Computed values

## ScSbS (P4/nmm, No. 129), +4.5% uniaxial deformation along [001]
r2SCAN meta-GGA results
lattice constant a: 3.968 Å
lattice constant c: 8.584 Å
density: 4.884 g/cm³
mean distance to the nearest neighbour: 2.672 Å
shortest distance from Sc to its first shell of neighbours: 2.605 Å
longest distance from Sc to its first shell of neighbours: 3.366 Å

## NbAs (I4$_{1}$md, No. 109)
HSE03 results
volume: 17.3 Å³ per atom
measured: volume 17.39 Å³/atom (diffraction)